{"formula": "tetragonal BaO3Zr", "sg": "I4/mcm", "case": "substitutional Hf impurity at the Zr site (HfZr), substitution level 1/8", "xc": "HSEsol", "calculated widest DOS gap near the Fermi level E_F [eV]": 4.670, "calculated ε(lowest unoccupied) − ε(highest occupied) [eV]": 4.670, "measured": "undoped BaO3Zr (Pm-3m): band gap 5.1 eV (powder, UV-vis diffuse reflectance)"}
{"formula": "rhombohedral As2Cu3Fr3", "sg": "R-3m", "case": "substitutional Te impurity at the As site (TeAs), substitution level 1/8", "xc": "r2SCAN meta-GGA", "calculated widest DOS gap near the Fermi level E_F [eV]": 1.229, "calculated ε(lowest unoccupied) − ε(highest occupied) [eV]": 0.000}
{"formula": "hexagonal Br3FrMn", "sg": "P6_3/mmc", "xc": "RS-DDH", "remark": "not the ground state", "calculated widest DOS gap near the Fermi level E_F [eV]": 4.820, "calculated ε(lowest unoccupied) − ε(highest occupied) [eV]": 4.820, "largest single-site spin moment (m_max) [Bohr magnetons]": 4.657}
{"formula": "tetragonal CdMgSe4Zn2", "sg": "I-42m", "xc": "GW (G0W0@PBEsol)", "calculated widest DOS gap near the Fermi level E_F [eV]": 2.065, "calculated ε(lowest unoccupied) − ε(highest occupied) [eV]": 2.065}
{"formula": "tetragonal As4CdSi2Zn", "sg": "I-4", "xc": "HSE06 hybrid DFT", "calculated widest DOS gap near the Fermi level E_F [eV]": 1.711, "calculated ε(lowest unoccupied) − ε(highest occupied) [eV]": 1.711}
{"formula": "Mg3Ga2SnO8", "sg": "Cm", "case": "neutral Sn interstitial, 28-atom cell", "xc": "DFT (PBEsol)", "calculated widest DOS gap near the Fermi level E_F [eV]": 0.617, "calculated ε(lowest unoccupied) − ε(highest occupied) [eV]": 0.617}
{"formula": "triclinic Ag2Ba2Se3", "sg": "P-1", "case": "substitutional Pb impurity at the Ag site (PbAg) (site 2 of 2), substitution level 1/8", "xc": "r2SCAN+rVV10", "calculated widest DOS gap near the Fermi level E_F [eV]": 0.969, "calculated ε(lowest unoccupied) − ε(highest occupied) [eV]": 0.477}
{"formula": "tetragonal HfO4Zr", "sg": "I4_1md", "case": "neutral vacant O site (VO) (site 2 of 5), supercell size: 48 atoms", "xc": "BEEF-vdW", "calculated widest DOS gap near the Fermi level E_F [eV]": 2.638, "calculated ε(lowest unoccupied) − ε(highest occupied) [eV]": 1.204}
{"formula": "clinopyroxene GeMgO3", "case": "substitutional Mo impurity at the Mg site (MoMg) (site 2 of 2), 12.5% Mo-doped", "xc": "r2SCANh", "remark": "doubtful: the moment doesn't fit the electron count, so bands are partly filled on this k-mesh", "calculated widest DOS gap near the Fermi level E_F [eV]": 1.779, "calculated ε(lowest unoccupied) − ε(highest occupied) [eV]": 0.000, "net spin magnetisation per cell [Bohr magnetons]": 2.25, "largest single-site spin moment (m_max) [Bohr magnetons]": 1.903, "measured": "undoped GeMgO3 (Pbca): optical gap 5.68 eV (polycrystal, 295 K, diffuse reflectance)"}
{"formula": "HgP2", "sg": "Cm", "xc": "HISS", "calculated widest DOS gap near the Fermi level E_F [eV]": 0.740, "calculated ε(lowest unoccupied) − ε(highest occupied) [eV]": 0.740}
{"formula": "monoclinic Hg2STe2Zn", "sg": "Cm", "xc": "B1WC", "calculated widest DOS gap near the Fermi level E_F [eV]": 0.546, "calculated ε(lowest unoccupied) − ε(highest occupied) [eV]": 0.546}
{"formula": "orthorhombic FeNa2Se2", "sg": "Ibam", "case": "neutral vacant Na site (VNa), supercell size: 30 atoms", "xc": "HSE06 hybrid DFT", "remark": "not the ground state; doubtful: the cells may differ in a second way, such as a distortion that only some of them made, so their differences needn't come from the stated change", "calculated widest DOS gap near the Fermi level E_F [eV]": 1.874, "calculated ε(lowest unoccupied) − ε(highest occupied) [eV]": 1.874}
{"formula": "Rb2YScSe4", "sg": "P2/m", "xc": "DFT-LDA", "calculated widest DOS gap near the Fermi level E_F [eV]": 1.459, "calculated ε(lowest unoccupied) − ε(highest occupied) [eV]": 1.459}
{"formula": "γ-Ge4O9Pb", "case": "substitutional In impurity at the Ge site (InGe) (site 3 of 3), substitution level 1/8", "xc": "DD-RSH-CAM", "calculated widest DOS gap near the Fermi level E_F [eV]": 4.030, "calculated ε(lowest unoccupied) − ε(highest occupied) [eV]": 1.478, "net spin magnetisation per cell [Bohr magnetons]": 1, "largest single-site spin moment (m_max) [Bohr magnetons]": 0.197}
{"formula": "monoclinic Ba2Cu2SSe2", "sg": "C2/m", "case": "substitutional Ni impurity at the Cu site (NiCu), substitution level 1/8", "xc": "HISS", "calculated widest DOS gap near the Fermi level E_F [eV]": 2.071, "calculated ε(lowest unoccupied) − ε(highest occupied) [eV]": 2.071, "net spin magnetisation per cell [Bohr magnetons]": 1, "largest single-site spin moment (m_max) [Bohr magnetons]": 0.943}
{"formula": "CsSrN9", "sg": "C2/c", "case": "C substituting for N (site 2 of 5), 1 in 36", "xc": "HSE06 hybrid DFT", "calculated widest DOS gap near the Fermi level E_F [eV]": 2.374, "calculated ε(lowest unoccupied) − ε(highest occupied) [eV]": 2.125, "net spin magnetisation per cell [Bohr magnetons]": 1, "largest single-site spin moment (m_max) [Bohr magnetons]": 0.291}
{"formula": "CdZn3Se3Te", "sg": "R3m", "case": "neutral Zn-on-Te antisite, 32-atom cell", "xc": "HSE06 hybrid DFT", "calculated widest DOS gap near the Fermi level E_F [eV]": 0.978, "calculated ε(lowest unoccupied) − ε(highest occupied) [eV]": 0.721, "net spin magnetisation per cell [Bohr magnetons]": 2, "largest single-site spin moment (m_max) [Bohr magnetons]": 0.240}
{"formula": "LiNbO3-type O3SnZn", "case": "substitutional Zr impurity at the Sn site (ZrSn), substitution level 1/8", "xc": "HSE06 hybrid DFT", "calculated widest DOS gap near the Fermi level E_F [eV]": 3.478, "calculated ε(lowest unoccupied) − ε(highest occupied) [eV]": 3.478, "measured": "undoped O3SnZn (R3c): band gap 3.4 eV"}
{"formula": "tetragonal Br5Cs2ITi", "sg": "I4mm", "case": "neutral vacant Cs site (VCs), supercell size: 36 atoms", "xc": "DFT (PBEsol)", "calculated widest DOS gap near the Fermi level E_F [eV]": 1.186, "calculated ε(lowest unoccupied) − ε(highest occupied) [eV]": 0.000}
{"formula": "monoclinic AsSbTe3", "sg": "C2/m", "case": "substitutional Si impurity at the Sb site (SiSb), substitution level 1/6", "xc": "HSE06+D3(BJ)", "calculated widest DOS gap near the Fermi level E_F [eV]": 0.245, "calculated ε(lowest unoccupied) − ε(highest occupied) [eV]": 0.000}
{"formula": "CdZn3O4", "sg": "P21", "case": "neutral Cd interstitial, 32-atom cell", "xc": "HSE06 hybrid DFT", "remark": "doubtful", "calculated widest DOS gap near the Fermi level E_F [eV]": 1.026, "measured": "CdZn3O4 (alloy, P63mc): band gap 2.46 eV (film, near-band-edge luminescence)"}
{"formula": "triclinic AgCs2NbS4", "sg": "P-1", "case": "substitutional Au impurity at the Ag site (AuAg), substitution level 1/4", "xc": "r2SCAN meta-GGA", "calculated widest DOS gap near the Fermi level E_F [eV]": 2.381, "calculated ε(lowest unoccupied) − ε(highest occupied) [eV]": 2.381}
{"formula": "WMoSe4", "sg": "R3m", "case": "neutral Se vacancy (site 3 of 4), 24-atom cell", "xc": "HSEsol+SOC", "calculated widest DOS gap near the Fermi level E_F [eV]": 0.530, "calculated ε(lowest unoccupied) − ε(highest occupied) [eV]": 0.530, "measured": "Mo0.5W0.5Se2 (monolayer, P63/mmc): optical gap 1.57 eV (monolayer, 300 K, photoluminescence)"}
{"formula": "tetragonal B2NP", "sg": "P-4m2", "case": "substitutional Si impurity at the N site (SiN), substitution level 1/16", "xc": "HSE06 hybrid DFT", "calculated widest DOS gap near the Fermi level E_F [eV]": 1.860, "calculated ε(lowest unoccupied) − ε(highest occupied) [eV]": 0.000}